Simulation summary

| crystal | symmetry | theory | result | lab value |
|---|---|---|---|---|
| orthorhombic GdCrO3 | - | r2SCAN+U | shortest Cr–O distance 1.98 Å; shortest Gd–O distance 2.28 Å | - |
| SrCoTaO5 | C2/c | HSE06 | theoretical minimum direct band gap 2.98 eV; theoretical band gap with SOC 2.90 eV | - |
| Eu3In2P4 | Pnnm | r2SCAN+rVV10 | net magnetization 2.33 μB/atom | - |
| LaPd5Ag2 | I4/mmm | r2SCAN | avg. Bader vol. (La) 17.8 Å³; avg. Bader vol. (Pd) 17.7 Å³; avg. Bader vol. (Ag) 16.1 Å³ | - |
| Ce3Pd6Sb5 | Pmmn | r2SCAN | volume 22.0 Å³ per atom | volume = 21.58 Å³/atom (diffraction) |
| Mg4MoRh5 | P4/mmm | r2SCAN | R at λ = 450 nm 53 %; R at λ = 550 nm 58 %; R at λ = 633 nm 59 %; R at λ = 650 nm 59 % | - |
| Ni3Rh3Se8 | R-3m | r2SCAN | net magnetization 0.00 μB/atom | - |
| BaYb2O4 | Pnma | r2SCAN | μ_0M 0.22 T | - |
| Hf2CuAs | P21/m | r2SCAN | compression modulus 153 GPa | - |
| TaNiAs2 | Pnma | r2SCAN | interband part of Im ε(ω) at a photon energy of 0.5 eV 44; interband part of Im ε(ω) at a photon energy of 0.75 eV 47; interband part of Im ε(ω) at a photon energy of 1 eV 38; interband part of Im ε(ω) at a photon energy of 1.25 eV 33; interband part of Im ε(ω) at a photon energy of 1.5 eV 26; interband part of Im ε(ω) at a photon energy of 2 eV 18 | - |
| TiNi9Ga2 | P4/mmm | r2SCAN | on-site magnetic moment m_Ti -0.10 μB | - |
| YTa2Fe3 | P4/mmm | r2SCAN | yttrium electric field gradient (V_zz) -12.9 ×10²¹ V/m²; asymmetry parameter of the electric field gradient at Y 0.00; tantalum electric field gradient (V_zz) 11.4 ×10²¹ V/m²; asymmetry parameter of the electric field gradient at Ta 0.00; magnitude of C_Q(Ta) 874 MHz; highest Ta NQR frequency 187 MHz | - |